Within PBEsol, Nb (space group Fm-3m) is found to have a mean atomic volume of 18.0 Å³/atom. In experiments on Nb (Im-3m), the volume is 17.98 Å³/atom (diffraction). ordered MnS0.5Se0.5 (space group #166) was studied in PBEsol (remark: not the ground state), where its a-axis length equals 3.581 Å, its unit-cell edge length c equals 17.60 Å, its mass density equals 5.630 g/cm³, its average nearest-neighbor distance equals 2.500 Å, its minimum first-shell distance around Mn equals 2.462 Å and its maximum distance from Mn to its first-shell neighbors equals 2.612 Å. Bi3Te2Se (space group #156) was studied in LDA (remark: doubtful: the gap is so narrow that the bands may be crossed or inverted), where its theoretical band gap equals 0.09 eV. Within PBE, ordered PbS0.2Te0.8 (space group #139) is found to have a heat of formation of -0.41 eV/atom.